Calculated properties

According to HSEsol, RuScBa2O6 (Fm-3m, no. 225) (remark: not the ground state; without LO-TO splitting) has a highest optical phonon frequency at Γ of 804 cm^-1. At the vdW-DF-cx level, CaLaAuIn (F-43m) (remark: without LO-TO splitting) shows a highest optical phonon frequency at Γ of 169 cm^-1. According to DFT (PBEsol), wurtzite InSb (-4.5% isotropic strain within the (0001) plane) (remark: without LO-TO splitting) has a highest optical phonon frequency at Γ of 189 cm^-1. Experiment gives unstrained InSb (zinc blende, F-43m) a highest zone-centre phonon of 180 cm⁻¹ (Raman spectroscopy). At the DFT (r2SCAN) level, CuAlSi2O6 (R32) (remark: without LO-TO splitting) shows a highest optical phonon frequency at Γ of 875 cm^-1. According to PET-MAD-S 1.6 (machine-learned potential), GaZn2Ag (R3m, no. 160) (strained +3.38% in shear between [1-100] and [11-20]) (remark: without LO-TO splitting) has a highest optical phonon frequency at Γ of 210 cm^-1. According to DFT (PBEsol), Nb4CN3 (Cmm2, no. 35) (remark: without LO-TO splitting) has a highest optical phonon frequency at Γ of 643 cm^-1. At the DFT (PBEsol) level, Hg5MgSe4Te2 (P3m1, no. 156) (-1% isotropic strain within the (0001) plane) (remark: without LO-TO splitting) shows a highest optical phonon frequency at Γ of 257 cm^-1. At the PET-OMat-S (machine-learned potential) level, Na2KP (Fm-3m, no. 225) (remark: without LO-TO splitting) shows a highest optical phonon frequency at Γ of 161 cm^-1. At the DFT (r2SCAN) level, Mg2CaSb2 (P-3m1, no. 164) (remark: without LO-TO splitting) shows a highest optical phonon frequency at Γ of 252 cm^-1. According to DFT (r2SCAN), Au2BaP2 (I4/mmm, no. 139) (remark: without LO-TO splitting) has a highest optical phonon frequency at Γ of 340 cm^-1. According to DFT (PBEsol), ordered Mg0.75Cd0.25S (P-43m, no. 215) (uniaxial strain ∥ [001]: -0.75%) (remark: without LO-TO splitting) has a highest optical phonon frequency at Γ of 342 cm^-1. At the hybrid DFT (HSE06) level, Heusler alloy Ru2TiGe (strained +1.8% in shear between [110] and [001]) (remark: without LO-TO splitting) shows a highest optical phonon frequency at Γ of 271 cm^-1. At the DFT (LDA) level, Sn5S2Te3 (Cm) (remark: without LO-TO splitting) shows a highest optical phonon frequency at Γ of 215 cm^-1. At the DFT (PBEsol) level, SnIrCoTi (I-4m2, no. 119) (remark: without LO-TO splitting) shows a highest optical phonon frequency at Γ of 276 cm^-1. According to SOGGA, TaRbO3 (Pm-3m, no. 221) (remark: without LO-TO splitting) has a highest optical phonon frequency at Γ of 490 cm^-1. According to DFT (r2SCAN), ScAlN2 (P4/mmm) (+1.6% biaxial strain in the (001) plane) (remark: without LO-TO splitting) has a highest optical phonon frequency at Γ of 665 cm^-1. At the hybrid DFT (HSE06) level, Mg2C3 (C2/m, no. 12) (-1.5% isotropic strain within the (100) plane) (remark: without LO-TO splitting) shows a highest optical phonon frequency at Γ of 1748 cm^-1. At the HSE12 level, CuRh2Hf (P4/mmm, no. 123) (remark: without LO-TO splitting) shows a highest optical phonon frequency at Γ of 220 cm^-1. According to DFT (PBEsol), Nb2LaCaO6 (R32, no. 155) (remark: without LO-TO splitting) has a highest optical phonon frequency at Γ of 664 cm^-1. According to DFT (PBEsol), RuSrTeO6 (P312, no. 149) (under 20 GPa pressure) (remark: without LO-TO splitting) has a highest optical phonon frequency at Γ of 739 cm^-1. According to MACE-MPA-0 (machine-learned potential), ordered AlP0.75Sb0.25 (P3m1, no. 156) (remark: without LO-TO splitting) has a highest optical phonon frequency at Γ of 441 cm^-1. At the MACE-MPA-0 (machine-learned potential) level, Ir2CdGe2 (I4/mmm, no. 139) (remark: without LO-TO splitting) shows a highest optical phonon frequency at Γ of 272 cm^-1. According to hybrid DFT (HSE06), Ga2Ag3Ca (Cmmm, no. 65) (-2% isotropic strain within the (001) plane) (remark: without LO-TO splitting) has a highest optical phonon frequency at Γ of 239 cm^-1. At the DFT (r2SCAN) level, MgGeP2 (I-42d, no. 122) (uniaxial [001] strain of +2.4%, laterally clamped) (remark: without LO-TO splitting) shows a highest optical phonon frequency at Γ of 378 cm^-1.